[PBEsol] CaPbSe2 [R-3m, #166]: lowest optical phonon at the zone centre (negative if imaginary) = 64.80 cm⁻¹, mean lattice thermal conductivity at 300 K = 2.064 W/(m K), lattice thermal conductivity across the c axis at 300 K = 2.029 W/(m K), lattice thermal conductivity along the c axis at 300 K = 2.134 W/(m K), mean lattice thermal conductivity at 300 K with a single isotope of each element = 2.082 W/(m K)
[rSCAN] zinc-blende SiGe [F-43m], +2.4% shear strain between [001] and [110]: computed band gap = 0.64 eV; vs measured: Si0.5Ge0.5 (alloy, amorphous): optical gap 1.43 eV (film, hydrogenated a-Si,Ge:H, about 50 at.% Ge, magnetron sputtered, Tauc plot)
[PBEsol] chalcopyrite CuInS2 [I-42d, #122], at 3 GPa: volume = 20.0 Å³/atom; vs measured: CuInS2 (I-42d) at ambient pressure: volume 21.22 Å³/atom (diffraction)
[DD-r²SCANH] NaIn3P2Se2 [P-4m2, #115]: computed band gap = 1.93 eV
[PET-MAD-S 1.6 (machine-learned potential)] BaPb3Se4 [Cmmm, #65]: bulk modulus = 46 GPa
[DD-RSH-CAM] InBN2 [P-4m2, #115], -1.5% uniaxial strain along [001]: computed smallest direct gap = 2.130 eV
[r²SCAN+rVV10] PdTeO3 [P21/m, #11]: lattice constant a = 3.885 Å, lattice constant b = 6.245 Å, lattice constant c = 6.397 Å, density = 6.191 g/cm³, mean distance to the nearest neighbour = 1.929 Å, β of the conventional cell = 102.9 °
[PBEsol] TlCdAsCl6 [P312, #149]: mean electron mass = 1.48 m_e
[LAK] HfSi [Cmcm, #63]: density of states within about 0.2 eV of the Fermi level = 0.244 states/eV per atom
[LDA] 3R-CuAlO2, -2% biaxial strain in the (11-20) plane: computed band gap = 2.19 eV
[optB86b-vdW] AlNiP [P4/nmm, #129]: density of states within about 0.2 eV of the Fermi level = 0.140 states/eV per atom
[HSE06] YScAu2Ge2 [P3m1, #156] (remark: without LO-TO splitting): top optical phonon = 240 cm-1
[r²SCAN] Hf2Ir [I4/mmm]: phonon-limited resistivity at 300 K = 18.5 μΩ cm
[HSE06] B2Al2N3As [Cmm2] (remark: without LO-TO splitting): top optical phonon = 932 cm-1
[r²SCAN] Sc4Ag4Al3In [Imm2, #44]: energy of formation = -0.40 eV/atom
[r²SCAN] Ba2TeCl2 [P-3m1]: energy of formation = -2.60 eV/atom